Calculated properties

Task: estimate the EV93 result for BeAu2SiS4 (space group I-4) (remark: doubtful).
Answer: hole eff. mass (directional harmonic avg.) 1.065 mₑ

Q: What does r²SCAN give for BaMgCu₂ (space group #166)?
A: The electrical resistivity at 300 K is 22.4 uOhm cm.

Task: estimate the PBEsol result for PbCd5Te6 (space group R3).
Answer: electron band mass 0.12 mₑ

Q: What does SevenNet-0 (machine-learned potential) give for YTiPdCu (space group #216) (remark: doubtful: the cell is unstable against strain in DFT)?
A: The polycrystalline shear modulus in the Voigt-Reuss-Hill approximation is 10.72 GPa, the Young's modulus E in the Hill approximation is 30.98 GPa, the C11 is 112.8 GPa, the C12 is 84.67 GPa, the C44 is 8.94 GPa and the polycrystalline Poisson's ratio ν (Hill average) is 0.445.

Q: What does HSE06 give for K₂Na₄BiAs (space group #25)?
A: The calculated E_g is 0.29 eV.

Q: What does AFQMC give for h-BN (space group P63/mmc)?
A: The cohesive energy is 6.768 eV/atom.
Experiment gives BN (P63/mmc) a cohesive energy of 6.6 eV per atom (hexagonal).

Q: What does PBEsol give for Rh2Ir (space group Immm)?
A: The density of states within about 0.2 eV of the Fermi energy is 1.082 states/eV per atom, the average band velocity magnitude at E_F is 5.030 10⁵ m/s, the polycrystalline shear modulus in the Voigt-Reuss-Hill approximation is 198.0 GPa, the Young's modulus E in the Hill approximation is 494.8 GPa, the polycrystalline Poisson's ratio ν (Hill average) is 0.250 and the isotropic aggregate V_P is 6.069 km/s.

Q: What does PET-MAD-S 1.6 (machine-learned potential) give for TaTiWSi₆ (space group #42) (remark: without LO-TO splitting)?
A: The highest phonon wavenumber at q = 0 (without LO–TO splitting) is 379 cm^-1.

Task: estimate the r²SCAN result for NbTi5C6 (space group P-3m1) (+3% uniaxial strain along [0001]).
Answer: density of states within about 0.4 eV of the Fermi energy 0.209 states/eV per atom, strain energy E_s 13.77 meV atom⁻¹ and stress along the uniaxial loading direction (positive for tension) 14.05 GPa

Q: What does HISS give for MgBeHg2S4 (space group I-42m)?
A: The calculated min. direct gap is 2.593 eV, the hole eff. mass (directional harmonic avg.) is 0.423 mₑ, the polycrystalline shear modulus in the Voigt-Reuss-Hill approximation is 27.29 GPa, the Young's modulus E in the Hill approximation is 72.73 GPa, the C11 is 99.08 GPa and the C12 is 60.46 GPa.

Task: estimate the PBEsol result for ZnInAlSe₄ (space group #82).
Answer: θ_D^el 234.5 K

Q: What does HSE06 give for Pb₂Sn₂SeTe₃ (space group #160) (ε_biax = +1% in the (0001) plane) (remark: doubtful: the cells may differ in a second way, such as a distortion that only some of them made, so their differences needn't come from the stated change)?
A: The lowest q = 0 optical phonon frequency ν_opt (minus sign if imaginary) is -45.07 cm^-1.

Q: What does r²SCAN give for RbInO2 (space group R-3m) (remark: without LO-TO splitting)?
A: The highest phonon wavenumber at q = 0 (without LO–TO splitting) is 481 cm^-1.

Task: estimate the AM05 result for TiRuWN3 (space group P-6).
Answer: density of states within about 0.2 eV of the Fermi energy 0.458 states/eV per atom

Task: estimate the r²SCAN result for cubic ZrAl₃.
Answer: volume 17.0 A^3/atom
Experiment gives ZrAl3 (I4/mmm) a volume of 17.26 Å³/atom (diffraction).

Task: estimate the r²SCAN result for Mg3BeO4 (space group P63mc).
Answer: volume 10.4 A^3/atom